{"formula": "CoNiCu", "sg": "P3m1", "xc": "PBEsol", "density of states within about 0.2 eV of the Fermi level [states/eV per atom]": 1.115, "mean Fermi velocity [10⁵ m/s]": 2.955, "spin polarisation near the Fermi level [%]": -68.55, "largest spin moment on one atom [μB]": 1.646}
{"formula": "Ba2ZrPbO6", "sg": "P4/mmm", "case": "-3% (001) biaxial strain", "xc": "PBE", "remark": "doubtful", "hole mass (harmonic mean over directions) [m_e]": 0.827, "energy relative to the unstrained cell [meV/atom]": 27.38}
{"formula": "rock-salt rubidium bromide", "sg": "Fm-3m", "xc": "PBE", "hole mass (harmonic mean over directions) [m_e]": 1.553}
{"formula": "alpha-tantalum hemicarbide", "xc": "PBEsol", "volume [Å³ per atom]": 13.6, "lab value": "volume = 13.77 Å³/atom (293 K, diffraction)"}